First-principles data

crystal	space group	system	method	remark	result	expt.
FePd (iron palladium)	Pm-3m, #221	-	MEAM (force field)	not the ground state; without LO-TO splitting	top zone-centre optical mode 244 cm-1	-
Na2H2SbCl	Pm, #6	under 1 GPa pressure	PBE	-	volumetric mass density 2.777 g/cc; mean nearest-neighbor separation 2.175 Å; shortest center-to-vertex distance in the Na coordination polyhedron 2.390 Å; distance from sodium to the furthest atom in its first coordination sphere 3.359 Å; dilatation ΔV/V -12.28 %	-
GaAlSeO6	P-42_1m, #113	-	PBE	-	formation energy per atom -1.50 eV atom⁻¹	-
AgIn2	I4/mmm	at 1.5 GPa	WC	-	density of states within about 0.2 eV of the Fermi energy 0.428 states/eV per atom; ⟨v_F⟩ 11.57 10⁵ m/s	-
Sr5Si3	I4/mcm, #140	+1.5% equibiaxial strain in (001)	PBEsol	-	volume per atom 31.6 Å³ per atom	unstrained Sr5Si3 (I4/mcm): volume = 32.17 Å³/atom (298 K, diffraction)
L10 FeNi	-	under 1.5 GPa pressure	PBEsol	-	calculated electronic band gap 0.00 eV	-
MoSO6	Pmn2_1, #31	under 1 GPa pressure	rev-vdW-DF2	-	distance from molybdenum to the furthest atom in its first coordination sphere 1.863 Å; dilatation ΔV/V -4.125 %	-
CoNiSn2	P-3m1, #164	-	PBEsol	-	volumetric mass density 8.880 g/cc; mean nearest-neighbor separation 2.556 Å; unit cell dimension a 3.879 Å; c 5.095 Å; average Ni-site bond length (8 nearest neighbors) 2.578 Å	-
ThHf2O6	P-31m, #162	-	r2SCAN	-	average electronic part of the relative permittivity 4.182; orientationally averaged refractive index in the long-wavelength limit 2.045; optical birefringence (extraordinary minus ordinary) -0.105	-
TaMo2	I4/mmm	-	r2SCAN	-	volume per atom 16.4 Å³ per atom	-
Sr2HfSnO6	P4/mmm, #123	-	r2SCAN	doubtful: it includes the strain energy of another functional's geometry	formation energy per atom -3.11 eV atom⁻¹	-
ordered Sn0.5Si0.5O2	Cc, #9	uniaxially strained by +2.4% along [010]	PBEsol	doubtful	hole conductivity effective mass (directional harmonic mean) 4.650 m₀	-